Computed values

MgYPd (P63/mmc) by DFT (r2SCAN) → density ρ 5.629 g/cc, mean nearest-neighbour distance 2.901 Å, unit-cell edge length a 5.079 Å, c-axis length 5.801 Å, shortest interatomic distance involving Pd 2.901 Å
AlB2-type zirconium diboride, -2% uniaxial strain parallel to [0001] by SevenNet-l3i5 (machine-learned potential) → volume 10.2 Å³/atom; vs measured: unstrained ZrB2 (P6/mmm): volume = 10.18 Å³/atom (diffraction)
C4N5Se3 (P-1) by r²SCAN+D3(BJ) → volume 14.6 Å³/atom
TiNi6Si (P4/mmm) by DFT-PBEsol → density ρ 8.220 g/cc, mean nearest-neighbour distance 2.452 Å, unit-cell edge length a 3.522 Å, c-axis length 6.970 Å, mean bond length between the Ti site and its 12 nearest neighbours 2.508 Å
CaNiSn (P4/nmm), +2% uniaxial strain parallel to [001] by DFT (r2SCAN) → calculated energy band gap 0.00 eV
B4NP2As (P3m1), at 5 GPa by TPSS → volume 10.6 Å³/atom
chalcopyrite silver aluminium selenide, -0.8% uniaxial strain parallel to [110] by r²SCAN0 → optical absorption threshold at 10 per micron 4.525 eV, reflectance R at λ = 589 nm 16.41 %, index of refraction at 589 nm 2.362, extinction coefficient k at 589 nm 0.000, index of refraction at 193 nm 2.682, extinction coefficient k at 193 nm 1.341; vs measured: unstrained AgAlSe2 (chalcopyrite, I-42d): refractive index = 2.47
Be2Zn5S7 (R3m), (0001) in-plane biaxial strain of +1% by GW (G₀W₀@r²SCAN) → calculated energy band gap 3.96 eV